Computed values

compound & space group & observed & method & remark & result \\
\hline
TmCrO4 & I41/amd & - & r2SCANh & 4f levels left out & band gap by r2SCANh 1.26 eV; excess of the least direct gap over the band gap by r2SCANh 0.33 eV \\
MnTiBr4 & P-3m1 & - & r2SCANh & - & band gap by r2SCANh 2.11 eV; excess of the least direct gap over the band gap by r2SCANh 0.12 eV \\
Cr2O3 & R-3c, no. 167 & band gap 3.3 eV (mostly optical) & r2SCANh & - & band gap by r2SCANh 3.97 eV; excess of the least direct gap over the band gap by r2SCANh 0.06 eV \\
Li2FeTe2 & Ibam & - & r2SCANh & - & band gap by r2SCANh 1.76 eV; excess of the least direct gap over the band gap by r2SCANh 0.05 eV \\
CrThS3 & Pnma, no. 62 & - & r2SCANh & - & band gap by r2SCANh 1.52 eV; excess of the least direct gap over the band gap by r2SCANh 0.15 eV \\
Na2NiFeO4 & C2/m, no. 12 & - & r2SCANh & - & band gap by r2SCANh 1.17 eV; excess of the least direct gap over the band gap by r2SCANh 0.42 eV \\
beta-MnO2 & - & band gap 0.25 eV (pyrolusite) & r2SCANh & - & band gap by r2SCANh 1.50 eV; excess of the least direct gap over the band gap by r2SCANh 0.00 eV \\
rhombohedral perovskite LaCoO3 & - & band gap 0.3 eV & r2SCANh & - & band gap by r2SCANh 2.08 eV \\
layered Li2MnO3 & - & band gap 2.17 eV (powder, diffuse reflectance) & r2SCANh & - & band gap by r2SCANh 3.86 eV; excess of the least direct gap over the band gap by r2SCANh 0.06 eV \\
KCoIO6 & P312 & - & r2SCANh & - & band gap by r2SCANh 2.26 eV; excess of the least direct gap over the band gap by r2SCANh 0.00 eV \\
CuFeO(PO4) & C2/c, no. 15 & - & r2SCANh & - & band gap by r2SCANh 2.69 eV; excess of the least direct gap over the band gap by r2SCANh 0.00 eV \\
Co3O4 & Fd-3m, no. 227 & - & r2SCANh & - & band gap by r2SCANh 2.64 eV; excess of the least direct gap over the band gap by r2SCANh 0.06 eV \\